First-principles data

Q: What does PBEsol+D3 give for Ga2AlP3 [Cm]?
A: The computed widest DOS gap near the Fermi level E_F is 1.493 eV and the computed energy of the lowest unoccupied state relative to the highest occupied state is 1.493 eV.

Q: What does DFT (LDA) give for Mg3P2 [P-3m1]?
A: The computed widest DOS gap near the Fermi level E_F is 1.200 eV and the computed energy of the lowest unoccupied state relative to the highest occupied state is 1.200 eV.
When Mg3P2 (Ia-3) is measured, the band gap is 1.6 eV (approximate value).

Task: estimate the DFT-HSE06 result for the point defect H_i[0] in B1 RbBr (periodic cell with 32 atoms).
Answer: computed widest DOS gap near the Fermi level E_F 3.765 eV, computed energy of the lowest unoccupied state relative to the highest occupied state 3.765 eV, total spin magnetic moment of the cell 1 Bohr magnetons and largest single-site spin moment (m_max) 0.356 Bohr magnetons
In the lab, undoped RbBr (rocksalt, Fm-3m) shows a band gap of 7.4 eV.

Task: estimate the DFT-PBEsol result for a neutral O vacancy (next to 1 Hf and 2 Zr) in Zr2HfTiO8 [Immm] (36-atom cell).
Answer: computed widest DOS gap near the Fermi level E_F 2.291 eV and computed energy of the lowest unoccupied state relative to the highest occupied state 0.041 eV

Task: estimate the DFT-HSE06 result for the point defect V_Se[0] in a sheet of MnP2GeSe6 (periodic cell with 30 atoms).
Answer: computed widest DOS gap near the Fermi level E_F 1.712 eV, computed energy of the lowest unoccupied state relative to the highest occupied state 1.712 eV, total spin magnetic moment of the cell 15 Bohr magnetons and largest single-site spin moment (m_max) 4.428 Bohr magnetons

Task: estimate the DFT-r2SCAN result for beta-Sn3N4.
Answer: computed widest DOS gap near the Fermi level E_F 0.495 eV and computed energy of the lowest unoccupied state relative to the highest occupied state 0.495 eV
Experimentally, Sn3N4 (γ, spinel, Fd-3m) has a band gap of 1.6 eV (direct, approximate).

Task: estimate the revPBE result for the point defect Zr_Y in LiYSe2 [R-3m] (14.3% Zr substitution).
Answer: computed widest DOS gap near the Fermi level E_F 1.410 eV and computed energy of the lowest unoccupied state relative to the highest occupied state 0.000 eV

Q: What does HSE06@PBE give for the point defect V_S[0] in Mo2SSe3 [P3m1] (periodic cell with 24 atoms)?
A: The computed widest DOS gap near the Fermi level E_F is 0.494 eV and the computed energy of the lowest unoccupied state relative to the highest occupied state is 0.494 eV.

Task: estimate the HSE06@PBE result for the point defect Mo_W[0] (site 1 of 3) in W3MoO12 [P4mm] (periodic cell with 32 atoms).
Answer: computed widest DOS gap near the Fermi level E_F 1.797 eV and computed energy of the lowest unoccupied state relative to the highest occupied state 1.797 eV

Q: What does DFT-PBEsol give for the point defect As_S (7-fold site) in K6ZnS4 [P63mc] (12.5% As substitution)?
A: The computed widest DOS gap near the Fermi level E_F is 1.253 eV and the computed energy of the lowest unoccupied state relative to the highest occupied state is 0.000 eV.

Q: What does HSE06@PBE give for the point defect Ba_Sr in cubic SrCl2 (1-in-8 replacement)?
A: The computed widest DOS gap near the Fermi level E_F is 6.523 eV and the computed energy of the lowest unoccupied state relative to the highest occupied state is 6.523 eV.
In experiments on undoped SrCl2 (Fm-3m), the band gap is 7.5 eV (Cl K and L2).

Task: estimate the DFT-r2SCAN result for the point defect F_O in cassiterite (SnO2) (biaxial ε_∥ = +3% on (001), 25% F) (remark: doubtful).
Answer: computed widest DOS gap near the Fermi level E_F 0.420 eV
When undoped SnO2 (P42/mnm) is measured, the band gap is 3.6 eV (bulk).

Task: estimate the DFT (LDA) result for InAl2Sb3 [P3m1].
Answer: computed widest DOS gap near the Fermi level E_F 0.463 eV and computed energy of the lowest unoccupied state relative to the highest occupied state 0.463 eV

Task: estimate the DFT-PBE result for Sn substituting for Pb in Li2PbGeSe4 [I-4] (1 in 4) (remark: doubtful).
Answer: computed widest DOS gap near the Fermi level E_F 0.445 eV

Task: estimate the DFT-PBE result for the point defect V_Sb[0] in Al2SbAs [P-4m2] (periodic cell with 32 atoms).
Answer: computed widest DOS gap near the Fermi level E_F 0.469 eV and computed energy of the lowest unoccupied state relative to the highest occupied state 0.000 eV

Q: What does HSE06@PBE give for a neutral S vacancy (next to 3 Mo) in MoWS4 [P-6m2] (24-atom cell)?
A: The computed widest DOS gap near the Fermi level E_F is 0.726 eV and the computed energy of the lowest unoccupied state relative to the highest occupied state is 0.726 eV.
Experiment gives undoped MoWS4 (alloy, P63/mmc) a band gap of 1.4 eV (photoluminescence at ambient conditions).

Q: What does DFT-PBEsol give for Ge3Si4 [Cm]?
A: The computed widest DOS gap near the Fermi level E_F is 0.235 eV and the computed energy of the lowest unoccupied state relative to the highest occupied state is 0.235 eV.

Task: estimate the DFT-PBE result for the point defect Al_i[0] in Mg3GaAlO6 [R3m] (periodic cell with 44 atoms).
Answer: computed widest DOS gap near the Fermi level E_F 1.650 eV and computed energy of the lowest unoccupied state relative to the highest occupied state 0.000 eV

Task: estimate the PBE0@PBE result for a neutral C interstitial in ZnCdC2O6 [R-3] (40-atom cell).
Answer: computed widest DOS gap near the Fermi level E_F 4.543 eV and computed energy of the lowest unoccupied state relative to the highest occupied state 4.543 eV

Q: What does HSE06@PBE give for BiSb3SeTe5 [Cm]?
A: The computed widest DOS gap near the Fermi level E_F is 0.506 eV and the computed energy of the lowest unoccupied state relative to the highest occupied state is 0.506 eV.

Q: What does PBE+rVV10L give for Al2PAs [P3m1]?
A: The computed widest DOS gap near the Fermi level E_F is 1.643 eV and the computed energy of the lowest unoccupied state relative to the highest occupied state is 1.643 eV.

Task: estimate the DFT-PBE result for H substituting for O (next to 2 Ca and 4 Cd) in CaCd5O6 [C2/m] (1 in 12).
Answer: computed widest DOS gap near the Fermi level E_F 0.691 eV and computed energy of the lowest unoccupied state relative to the highest occupied state 0.000 eV

Task: estimate the DFT-HSE06 result for the point defect Zr_Fe in a sheet of FeCl3 (1-in-8 replacement) (remark: doubtful).
Answer: computed widest DOS gap near the Fermi level E_F 0.808 eV

Task: estimate the DFT-HSE06 result for MgZnTe2 [P3m1].
Answer: computed widest DOS gap near the Fermi level E_F 2.339 eV and computed energy of the lowest unoccupied state relative to the highest occupied state 2.339 eV

Task: estimate the DFT (LDA) result for 15R-SiC [R3m].
Answer: computed widest DOS gap near the Fermi level E_F 1.905 eV and computed energy of the lowest unoccupied state relative to the highest occupied state 1.905 eV
As measured, it has a band gap of 3.02 eV (15R).

Q: What does DFT-PBEsol give for NaGeTaO5 [C2/c]?
A: The computed widest DOS gap near the Fermi level E_F is 3.407 eV and the computed energy of the lowest unoccupied state relative to the highest occupied state is 3.407 eV.

Q: What does GFN1-xTB (tight binding) give for W3MoS4Se4 [Pm]?
A: The computed widest DOS gap near the Fermi level E_F is 1.302 eV and the computed energy of the lowest unoccupied state relative to the highest occupied state is 1.302 eV.

Task: estimate the DFT-PBEsol result for Ti substituting for Co in ZnCo2S4 [I41/amd] (1 in 8).
Answer: computed widest DOS gap near the Fermi level E_F 0.427 eV and computed energy of the lowest unoccupied state relative to the highest occupied state 0.000 eV

Q: What does B3LYP give for W2Mo2Se7Te [P3m1]?
A: The computed widest DOS gap near the Fermi level E_F is 1.593 eV and the computed energy of the lowest unoccupied state relative to the highest occupied state is 1.593 eV.

Task: estimate the rSCAN result for the point defect V_Zr[0] (4-fold site) in Zr3Ge3N8 [R-3m] (periodic cell with 28 atoms).
Answer: computed widest DOS gap near the Fermi level E_F 1.510 eV and computed energy of the lowest unoccupied state relative to the highest occupied state 0.244 eV

Q: What does revTPSS give for the point defect As_In[0] (site 2 of 3) in In3Al3PAs5 [Pmm2] (periodic cell with 24 atoms)?
A: The computed widest DOS gap near the Fermi level E_F is 0.373 eV and the computed energy of the lowest unoccupied state relative to the highest occupied state is 0.373 eV.

Task: estimate the optB88-vdW result for the point defect P_S (site 7 of 7) in W2Mo2S7Te [P1] (1-in-14 replacement).
Answer: computed widest DOS gap near the Fermi level E_F 0.558 eV and computed energy of the lowest unoccupied state relative to the highest occupied state 0.000 eV